According to PET-OMat-S (machine-learned potential), In2Ga2AlP5 in No. 160 ((0001) plane strained biaxially by -2.4%) has an average volume per atom of 22 A^3/atom. At the DFT (PBE) level, cubic monostrontium ruthenate shows an average volume per atom of 12 A^3/atom. As measured, SrRuO3 (Pnma) has a volume of 12.08 Å³/atom (diffraction). According to PET-OMat-S (machine-learned potential), Ag3PO4 (trisilver phosphate) in No. 15 ((010) plane strained biaxially by -1%) has an average volume per atom of 14 A^3/atom. In the lab, unstrained Ag3PO4 (P-43n) shows a volume of 13.68 Å³/atom (diffraction). According to DFT (r2SCAN), K2GaBO4 in No. 216 (P = 2.5 GPa) has an average volume per atom of 13 A^3/atom. At the PBE+U level, SrCo3Ru4O12 in No. 204 shows an average volume per atom of 11 A^3/atom. According to PBE+D3(BJ), ZrPtAs2Cl2 in P2/m (at 1.5 GPa) has an average volume per atom of 21 A^3/atom. According to MACE-MPA-0 (machine-learned potential), Ti5C2N3 in No. 166 has an average volume per atom of 10 A^3/atom. According to MACE-MPA-0 (machine-learned potential), TaNbP2 in C2/m has an average volume per atom of 16 A^3/atom. According to PET-OMat-S (machine-learned potential), GdFe2Ge2 in No. 139 has an average volume per atom of 16 A^3/atom. At the DFT (r2SCAN) level, antiperovskite La3InN in No. 221 ((001) plane strained biaxially by -2%) shows an average volume per atom of 26 A^3/atom. Measurements on unstrained La3InN (Pm-3m) find a volume of 26.96 Å³/atom (diffraction). According to MACE-MPA-0 (machine-learned potential), HfAlN in No. 157 has an average volume per atom of 13 A^3/atom. According to rigid-ion Morse (force field), rutile titanium(IV) oxide ((100) plane strained biaxially by +1.5%) has an average volume per atom of 11 A^3/atom. When unstrained TiO2 (P42/mnm) is measured, the volume is 10.39 Å³/atom (300 K, diffraction). According to DFT (PBE), Lu2ScIn9 in No. 164 has an average volume per atom of 24 A^3/atom. According to DFT (PBEsol), Mg2TiSiO6 in Cm has an average volume per atom of 11 A^3/atom. According to DFT-LDA, Ga3PAs2 in P3m1 has an average volume per atom of 21 A^3/atom. At the optB88-vdW level, fcc Ir in Fm-3m shows an average volume per atom of 15 A^3/atom. As measured, Ir (Fm-3m) has a volume of 14.15 Å³/atom (diffraction). According to SevenNet-l3i5 (machine-learned potential), Ru6Ir in No. 164 (P = 1.5 GPa) has an average volume per atom of 14 A^3/atom. At the GFN1-xTB (tight binding) level, NbWMo2Se8 in P3m1 (-3% biaxial strain in the (0001) plane) shows an average volume per atom of 18 A^3/atom. At the DFT (r2SCAN) level, ScH2F in No. 123 shows an average volume per atom of 15 A^3/atom. At the SevenNet-l3i5 (machine-learned potential) level, Sr2ZrTiO6 in No. 123 shows an average volume per atom of 14 A^3/atom. At the DFT (PBE) level, MnP-type NiSi in Pnma (at 10 GPa) shows an average volume per atom of 12 A^3/atom. Measurements on NiSi (Pnma) at ambient pressure find a volume of 12.15 Å³/atom (diffraction). At the DFT (PBEsol) level, MgCu4Sn in F-43m (-1% uniaxial strain along [110]) shows an average volume per atom of 14 A^3/atom. At the PET-MAD-S 1.6 (machine-learned potential) level, GaB3P4 in Cm shows an average volume per atom of 14 A^3/atom. According to DFT (PBEsol), AgS in C2/c has an average volume per atom of 19 A^3/atom.